Simulation summary

BEEF-vdW predicts that Rh2ZnGe [P4/mmm] has a computed band gap of 0.00 eV.

WC gives ordered Cu2HgSi0.5Ge0.5S4 [Pm] a computed band gap of 0.52 eV.

B3PW91 gives AgCuMgSnTe4 [I-4] (uniaxially strained by -2% along [001]) a computed band gap of 1.11 eV.

DFT (LDA) predicts that HfSnS4 [P3m1] (+4.5% uniaxial strain along [1-100], other dimensions held) has a computed band gap of 0.94 eV.

HLE17 gives InGa3N4 [R3m] (+2.25% shear strain between [1-100] and [11-20]) a computed band gap of 0.99 eV. In the lab, InGa3N4 (alloy, P63mc) shows a band gap of 2.55 eV (film, 105 nm, 295 K, optical transmission).

HSE06+D3(BJ) predicts that GeTe [Cmcm] has a computed band gap of 0.00 eV. Measurements on GeTe (R3m) find an optical gap of 0.5 eV.

mBEEF predicts that In2TeSe [R3m] has a computed band gap of 0.59 eV.

hybrid DFT (HSE06) predicts that MgMn4Sn [F-43m] has a computed band gap of 0.00 eV.

DFT (r2SCAN) gives CuGaC4P2N2 [Cmm2] a computed band gap of 3.15 eV.

evGW0@PBEsol predicts that HfO2 [P42/nmc] has a computed band gap of 6.49 eV. When HfO2 (phase not stated) is measured, the band gap is 6.0 eV.

DFT (PBEsol) predicts that NiTeSe [P3m1] (cell parameters taken from PdTeSe) has a computed band gap of 0.00 eV.

HISS predicts that CdZnS2 [R3m] (+3% shear strain between [0001] and [11-20]) has a computed band gap of 2.91 eV.